| Crystal | Symmetry | Case | Functional | Remark | Result | experiment |
|---|---|---|---|---|---|---|
| SnMgO3 | No. 160 | +2% equibiaxial strain in (0001), other strain components zero | rev-vdW-DF2 | - | mean nearest-neighbour distance 2.060 Å; shortest center-to-vertex distance in the O coordination polyhedron 1.924 Å; longest O bond length in the first coordination shell 2.157 Å | - |
| NiNaKF4 | No. 107 | [110] axis strained uniaxially by -2% | GGA-PBEsol | - | ⟨ε⊥⟩ 0.698 % | - |
| ScTaO4 | I41md | - | r²SCAN | - | hole effective mass (harmonic mean over directions) 2.218 m_0 | - |
| wolframite-type ReMnO4 | No. 13 | - | PBE+U | - | unit-cell edge length a 4.834 Å; cell length b 5.722 Å; c lattice constant 5.163 Å; lattice angle β of the conventional cell 93.00 degrees | a = 4.802, b = 5.632, c = 5.08 Å (single crystal, single-crystal X-ray diffraction, on the paper's own axes) |
| Pb3Sn2S7 | I4/mmm | - | GGA-PBEsol | - | volumetric mass density 6.208 g/cm^3; mean nearest-neighbour distance 2.594 Å; unit-cell edge length a 4.935 Å; c lattice constant 23.80 Å; mean Sn-site bond distance (CN = 6) 2.512 Å | - |
| W3MoSe8 | Imm2 | - | rVV10 | - | cell volume per atom 21.4 Å³/atom | - |
| Nb5Ta5N12 | No. 150 | - | GGA-PBEsol | - | cell volume per atom 10.9 Å³/atom | - |
| rhombohedral WS2 | - | - | PBEsol+D3(BJ) | - | electron band mass 0.47 m_0 | - |
| Zr4Mn3CaO12 | No. 204 | - | PBE+U | - | E_form -3.24 eV per atom | - |
| TiZrS2Se2 | No. 156 | - | LDA | - | calculated E_gap 0.00 eV | - |
| Co3TaCu2 | No. 8 | - | LDA | - | net spin moment 0.33 μB per atom | - |
| Zn3HgS3Se | No. 156 | [1-100] axis strained uniaxially by +2% | MACE-MPA-0 (machine-learned potential) | - | cell volume per atom 22.8 Å³/atom | - |
| TaAlBa2O6 | No. 123 | - | GGA-PBE | - | E_form -2.98 eV per atom | - |
| FeLaO3 | No. 167 | (0001)-layered antiferromagnetic order | GGA-PBEsol | - | maximum spin magnetic moment on a single atom 3.653 μB | FeLaO3 (Pnma): ordered moment = 4.6 μB (for Fe) |
| GaInN2 | No. 156 | shear strain of +3.6% between the [0001] and [1-100] directions | GW (G₀W₀@PBE) | - | calculated lowest direct band-gap energy E_dir 0.932 eV | In0.5Ga0.5N (alloy, wurtzite, P63mc): band gap = 1.75 eV (film, 295 K, optical absorption) |
| Ru4Ge3Si | R3 | - | r²SCAN | - | unit-cell edge length a 6.849 Å; c lattice constant 8.277 Å; volumetric mass density 9.635 g/cm^3; mean nearest-neighbour distance 2.425 Å; shortest center-to-vertex distance in the Ru coordination polyhedron 2.404 Å; longest Ru bond length in the first coordination shell 2.991 Å | - |
| Sn2GeC | Pm | - | GGA-PBE | - | N(E) within ~0.4 eV of EF 0.326 states/eV per atom | - |
| Si5Ge3Sn2 | R3m | +1.2% uniaxial strain along [0001] | optB86b-vdW | - | calculated E_gap 0.00 eV | - |
| ZnMgS10 | No. 12 | - | PBE+D3(BJ) | - | cell volume per atom 22.3 Å³/atom | - |
| alpha-cristobalite SiO2 | No. 96 | - | GGA-PBE | - | cell volume per atom 15.2 Å³/atom | volume = 14.11 Å³/atom (10 K, diffraction) |
| Mn2Cu3 | I4/mmm | +1% uniaxial strain along [100], other dimensions held | GGA-PBEsol | - | mean nearest-neighbour distance 2.520 Å; shortest center-to-vertex distance in the Mn coordination polyhedron 2.525 Å; longest Mn bond length in the first coordination shell 3.028 Å | - |
| GeSi2N4 | No. 9 | [001] axis strained uniaxially by -2% | PBE+D3(BJ) | - | electron band mass 0.51 m_0 | - |
| Cu3Sn | P63/mmc | - | revPBE | doubtful: it includes the strain energy of another functional's geometry | E_form 0.04 eV per atom | Cu3Sn (phase not stated): formation enthalpy = -8 kcal/mol, or -0.087 eV/atom (298 K) |
| hexagonal WO3 | P6/mmm | -1.6% uniaxial strain along [0001] | PET-OMAD-S (machine-learned potential) | - | cell volume per atom 14.8 Å³/atom | unstrained WO3 (P6/mmm): volume = 14.99 Å³/atom (diffraction) |